crystal; symmetry; case; experimental value; functional; remark; result
In3AlP2As2; #38; +1.5% strain applied along the [001] axis; -; optPBE-vdW; -; volume 26.8 Å^3/atom
Hf2Ti3Mn; #166; -; -; DFT (PBEsol); -; "c33 216.7 GPa; c44 34.08 GPa; Hill-averaged Poisson ratio 0.349; polycrystalline longitudinal elastic wave velocity vl 4.582 km/s; aggregate shear-wave velocity VS 2.205 km/s; Debye temperature from elastic constants 288.1 K"
Ba3IrO6; #12; -; -; optPBE-vdW; not the ground state; "average DOS within approximately ±0.2 eV of the Fermi level 0.271 states/eV per atom; spin polarization near the Fermi level 78.65 %; maximum spin magnetic moment on a single atom 1.536 μB"
Ca3Cd; #221; -; -; HISS; -; calculated energy band gap 0.00 eV
Ni3PtAl4; Pmmm; -; -; HSE06 hybrid DFT; -; calculated energy band gap 0.00 eV
1T-platinum disulfide; -; +3.38% [1-100]/[0001] shear strain; PtS2 (P-3m1): highest zone-centre phonon 343 cm⁻¹ (film, Raman); GFN1-xTB (tight binding); "doubtful: it relaxed to a cell whose proportions differ from the given one's by over 8%; without LO-TO splitting"; top zone-centre optical mode 304 cm^-1
Rb2MnSnS4; #121; -; -; r2SCAN meta-GGA; -; maximum spin magnetic moment on a single atom 4.419 μB
BaInAlTe4; #125; -; -; PET-MAD-S 1.6 (machine-learned potential); -; bulk elastic modulus 22 GPa
K2AcLaO4; P2/m; -; -; r2SCAN meta-GGA; -; effective mass of electrons 0.56 m_0
ZnCd4SSe4; #44; +3% [100]/[010] shear strain; -; evGW@r2SCAN; -; calculated energy band gap 1.72 eV
RuSi (ruthenium monosilicide); #14; at the lattice parameters of CoSi; -; DFT (PBEsol); -; "electron-phonon mass enhancement parameter λ 0.293; mean free path of electrons at 300 K 8.566 nm"
Ga2PbBr6; #146; -; -; rVV10; -; volume 33.2 Å^3/atom
Zr4AgSnC2; P-6m2; -; -; HSE06 hybrid DFT; doubtful: it includes the strain energy of another functional's geometry; formation energy from the elements -0.73 eV per atom
In4AlAs2P3; #44; -; -; HSE06 hybrid DFT; doubtful: it includes the strain energy of another functional's geometry; formation energy from the elements -0.39 eV per atom
SrAg4P2; #166; -; -; DFT (PBEsol); -; bulk elastic modulus 78 GPa
Sc2HfInC; #123; +1.5% strain applied along the [110] axis; -; TASK; -; average DOS within approximately ±0.2 eV of the Fermi level 0.362 states/eV per atom
HgZn7Se8; P3m1; -; -; PET-MAD-S 1.6 (machine-learned potential); -; "shear modulus (VRH average) 26.54 GPa; VRH-averaged elastic modulus E 69.10 GPa; c11 93.99 GPa; c12 42.34 GPa; c13 34.92 GPa; c33 111.7 GPa"
PtAl3; R-3m; -; -; PET-OMat-S (machine-learned potential); -; volume 16.0 Å^3/atom
BiSbO3; #33; -1.5% strain applied along the [100] axis; -; DFT (PBEsol); -; "softest optical mode frequency at q = 0 (negative if unstable) 32.75 cm^-1; average ε∞ 5.707; n∞ (orientational average) 2.389"
Ti4SiO; #10; -; -; rev-vdW-DF2; -; average DOS within approximately ±0.2 eV of the Fermi level 0.964 states/eV per atom
CaS2 (calcium disulfide); #71; -; -; DFT-LDA; -; volume 21.8 Å^3/atom
ScZrW4; #216; -; -; r2SCAN+SOC; -; average DOS within approximately ±0.2 eV of the Fermi level 0.610 states/eV per atom
Ta2O5 (tantalum pentoxide); #65; biaxially strained by +2.4% in the (100) plane; -; SevenNet-0 (machine-learned potential); -; "strain energy 22.34 meV/atom; mean in-plane normal stress in the tension-positive convention 10.10 GPa"
SrHfSe3; P-1; on the lattice of BaHfSe3; -; HSE06 hybrid DFT; -; "mean distance to the closest neighbouring atom 2.753 angstrom; mean Sr-site bond distance (CN = 9) 3.562 angstrom"